Computed values

| crystal | symmetry | case | experimental value | functional | remark | result |
|---|---|---|---|---|---|---|
| TmAgGe | P-62m | -1.5% biaxial strain in the (0001) plane | - | DFT-LDA | - | out-of-plane strain normal to (0001) 1.483 % |
| ordered In<sub>0.5</sub>Al<sub>1.5</sub>O<sub>3</sub> | #146 | - | - | SevenNet-0 (machine-learned potential) | - | V/N 9.7 Å^3/atom |
| CFeO<sub>2</sub>Sr | #123 | -4.5% axial strain in the [001] direction | - | WC | - | DOS within ~0.2 eV of E<sub>F</sub> 0.347 states/eV per atom; spin polarization ratio near the Fermi energy -8.90 %; largest single-site spin moment (m<sub>max</sub>) 1.654 μ_B |
| HfSe<sub>4</sub>V | - | 2D sheet, -1% uniaxial strain along the shortest lattice vector | - | DFT (PBEsol) | - | length of lattice vector a 3.478 angstrom; unit cell dimension b 6.113 angstrom; average nearest-neighbor distance ⟨d<sub>NN</sub>⟩ 2.536 angstrom; thickness between the outermost atoms 3.241 angstrom; minimum first-shell distance around Hf 2.622 angstrom; distance from Hf to its farthest first-shell neighbor 2.631 angstrom |
| C<sub>2</sub>SiTi | #8 | 2 GPa | - | DFT (PBE) | - | length of lattice vector a 36.72 angstrom; unit cell dimension b 3.198 angstrom; lattice parameter c 5.587 angstrom; volumetric mass density 3.546 g cm⁻³; average nearest-neighbor distance ⟨d<sub>NN</sub>⟩ 1.925 angstrom; minimum first-shell distance around Ti 1.976 angstrom |
| ordered ZnSe<sub>0.5</sub>Te<sub>0.5</sub> | #156 | - | - | vdW-DF-C09 | - | harmonic average of the effective mass of holes over crystal directions 0.238 m0; Voigt–Reuss–Hill shear modulus 22.97 GPa; isotropic Young's modulus in the Voigt–Reuss–Hill (VRH) scheme 61.61 GPa; elastic constant C<sub>11</sub> 94.38 GPa; elastic constant C<sub>12</sub> 52.35 GPa |
| AlGaO<sub>3</sub> | #161 | (11-20) in-plane biaxial strain of -1% | AlGaO3 (alloy, R-3c): band gap = 6.45 eV (film, XPS energy-loss onset) | HSE06@PBE | - | calculated band gap 5.80 eV |
| Ge<sub>2</sub>NiPt | #11 | (001) in-plane biaxial strain of -1% | - | DFT (PBE) | - | length of lattice vector a 5.465 angstrom; unit cell dimension b 3.606 angstrom; lattice parameter c 6.179 angstrom; volumetric mass density 10.88 g cm⁻³; average nearest-neighbor distance ⟨d<sub>NN</sub>⟩ 2.416 angstrom; minimum first-shell distance around Ge 2.353 angstrom |
| ordered Ba<sub>0.5</sub>Sr<sub>0.5</sub>TiO<sub>3</sub> | #8 | -0.5% axial strain in the [010] direction | - | rigid-ion Morse (force field) | doubtful | V/N 12.4 Å^3/atom |
| orthorhombic HgO | - | - | a = 6.612, b = 5.52, c = 3.521 Å (on the paper's own axes), density = 11.211 g/cm³ (montroydite, 298 K, X-ray cell volume) | PBE+D3(BJ) | - | length of lattice vector a 6.715 angstrom; lattice parameter c 3.620 angstrom; volumetric mass density 10.62 g cm⁻³ |
| O<sub>3</sub>PbZr | #99 | +2% biaxial strain parallel to (001), zero out-of-plane strain | - | HSE06@PBE | - | calculated E<sub>g</sub> (direct) 3.618 eV |
| BaSrMn2O6 | P-6m2 | spins alternating (0001) planes | - | DFT (PBEsol) | - | V/N 12.7 Å^3/atom |
| CGeSn<sub>2</sub> | #115 | (001) in-plane biaxial strain of +1% | - | PET-OMat-S (machine-learned potential) | - | energy relative to the unstrained structure 1.440 meV per atom; mean in-plane stress (negative in compression) 1.056 GPa |
| NNa<sub>2</sub>NbO<sub>6</sub> | #155 | - | - | r2SCAN meta-GGA | - | calculated band gap 2.32 eV |
| CdPbSe<sub>2</sub> | #187 | using the PbZnSe<sub>2</sub> cell parameters | - | r2SCAN meta-GGA | - | DOS within ~0.2 eV of E<sub>F</sub> 0.386 states/eV per atom |
| TaSi3C4 | P3m1 | +0.8% uniaxial strain along [0001] | - | r2SCAN meta-GGA | - | DOS within ~0.2 eV of E<sub>F</sub> 0.301 states/eV per atom |
| O<sub>6</sub>SbSn<sub>2</sub>V | #25 | - | - | DFT (PBEsol) | - | DOS within ~0.2 eV of E<sub>F</sub> 0.253 states/eV per atom; spin polarization ratio near the Fermi energy 71.99 % |
| NbO<sub>3</sub>Sr | #221 | using the SrTiO<sub>3</sub> cell parameters | - | DFT (PBEsol) | doubtful | DOS within ~0.2 eV of E<sub>F</sub> 0.208 states/eV per atom |
| Pb<sub>3</sub>SeTe<sub>4</sub>Zn<sub>2</sub> | #12 | +1.6% axial strain in the [100] direction | - | r2SCAN meta-GGA | - | energy relative to the unstrained structure 0.284 meV per atom; applied uniaxial stress (σ > 0 for tension) 0.176 GPa |
| Cd5ZnS5Se | P3m1 | - | - | DFT (PBE) | - | E<sub>f</sub> -0.65 eV per atom |
| InLuO<sub>8</sub>Ta<sub>2</sub> | #3 | +3% biaxial strain parallel to (001), zero out-of-plane strain | - | DFT-LDA | - | energy relative to the unstrained structure 25.39 meV per atom; mean in-plane stress (negative in compression) 10.78 GPa |
| wurtzite MgTe | P63mc | - | volume = 33.00 Å³/atom (diffraction) | DFT (PBEsol) | - | V/N 33.4 Å^3/atom |
| Ga<sub>2</sub>NP | #115 | - | - | DFT (PBEsol) | - | lowest ω<sub>opt</sub>(Γ) (< 0 if imaginary) 127.2 cm-1 |
| ordered Na<sub>0.5</sub>Li<sub>1.5</sub>CO<sub>3</sub> | #12 | - | - | PBE+D3 | doubtful | harmonic average of the effective mass of holes over crystal directions 2.665 m0 |
| Ge<sub>3</sub>O<sub>8</sub>Ti | #12 | - | - | DFT (PBEsol) | doubtful: it includes the strain energy of another functional's geometry | E<sub>f</sub> -2.07 eV per atom |
| 21R-CSi | - | (11-20) in-plane biaxial strain of +1.5% | unstrained CSi (phase not stated): electron mass = 0.6 m_e (mean value) | r2SCAN meta-GGA | - | conduction-band effective mass 0.49 m0 |
| S<sub>4</sub>SnTa | #10 | - | - | PET-OMat-S (machine-learned potential) | doubtful: it includes the strain energy of another functional's geometry | E<sub>f</sub> -0.67 eV per atom |
| BiBr3 | P6322 | -4.5% biaxial strain in the (0001) plane, other dimensions held | - | r²SCAN+D3(BJ) | - | average nearest-neighbor distance ⟨d<sub>NN</sub>⟩ 2.820 angstrom; minimum first-shell distance around Bi 2.820 angstrom; distance from Bi to its farthest first-shell neighbor 2.820 angstrom |
| 2H-Si<sub>0.5</sub>Ge<sub>0.5</sub> | - | +2% axial strain in the [1-100] direction | - | GFN1-xTB (tight binding) | - | calculated E<sub>g</sub> (direct) 0.791 eV |
| ordered Mg<sub>0.25</sub>Hg<sub>0.25</sub>Zn<sub>0.5</sub>O | #6 | - | - | MACE-MPA-0 (machine-learned potential) | - | lowest ω<sub>opt</sub>(Γ) (< 0 if imaginary) 36.68 cm-1 |
| rock-salt SnTe | - | - | volume = 31.55 Å³/atom (diffraction) | DFT (PBE) | - | V/N 32.9 Å^3/atom |
| Al<sub>2</sub>Ru | #139 | 20 GPa | - | DFT-LDA | - | lowest ω<sub>opt</sub>(Γ) (< 0 if imaginary) 308.1 cm-1 |